Computed values

Formula  Symmetry  Case  Method  Remark  Result  measured
ordered Ba$_{0.5}$Sr$_{0.5}$Ca$_{2}$PSb  I4mm  -  r2SCAN  -  theoretical band gap 1.97 eV  -
Ca$_{2}$PdCuP$_{2}$  P-6m2  substitutional Ag on the Pd site, 1-in-4 replacement  optB86b-vdW  doubtful: it includes the strain energy of another functional's geometry  substitution energy 0.85 eV  -
Y2CrAgC  P4/mmm  -  PBEsol+DMFT  -  largest lasting moment of a d shell in the paramagnet 2.565 μB; largest instantaneous moment of a d shell 3.007 μB  -
SrCoSeO$_{6}$  P312  -  r2SCAN+rVV10  -  net moment 0.11 μB/atom  -
(110) CdSn$_{4}$Te$_{5}$ surface  I4  t$_{film}$ = 13.9 Å  PBEsol  -  density of states within about 0.2 eV of the Fermi level 0.111 states/eV per atom  -
2H-SnS$_{2}$  P-3m1  -  HSE06+D3(BJ)  -  theoretical widest gap near the Fermi level 2.206 eV; theoretical gap between filled and empty levels 2.206 eV  band gap = 2.2 eV (CdI2 type, berndtite)
Pd3AuSn  C2/c  (001) surface, 6.9 Å film  PBEsol  -  density of states within about 0.2 eV of the Fermi level 0.490 states/eV per atom  -
TaRu$_{2}$Fe  Fm-3m  neutral Ru vacancy defect, 32 atoms per supercell  r2SCAN  doubtful: two programs disagree under PBEsol  density of states within about 0.4 eV of the Fermi level 0.442 states/eV per atom  -
La6IrCoPt2  R3  neutral Pt interstitial, 30-atom cell, from the pure elements  AM05  doubtful: it includes the strain energy of another functional's geometry  defect formation energy -1.81 eV  -
LiMgN  F-43m  (110) surface, 5.3 Å film  r2SCAN+rVV10  -  ionization energy 4.14 eV  -
(001) CoPt surface  P4/nmm  t$_{film}$ = 14.4 Å  PBEsol  -  surface energy 2.02 J/m2  -
CaLa$_{2}$SbN  P4/mmm  neutral Ca vacancy defect, 30-atom simulation cell, with respect to the elemental phases  HSE06  doubtful: it includes the strain energy of another functional's geometry  defect formation energy -0.20 eV  -
ordered InP$_{0.25}$As$_{0.25}$Sb$_{0.5}$  P-4m2  substitutional Ge on the Sb site, 1-in-8 replacement  r2SCAN  -  substitution energy 0.86 eV  -
geikielite (MgTiO$_{3}$)  -  substitutional Zn on the Ti site, 1-in-8 replacement  PBEsol  -  substitution energy 9.12 eV  -
Pt4SSe4Te3  Pm  -  rVV10  -  density of states within about 0.4 eV of the Fermi level 0.357 states/eV per atom  -
hexagonal YInO$_{3}$  P6$_{3}$cm  -  HSEsol  -  theoretical widest gap near the Fermi level 3.495 eV; theoretical gap between filled and empty levels 3.495 eV  band gap = 3.8 eV (powder, diffuse reflectance edge)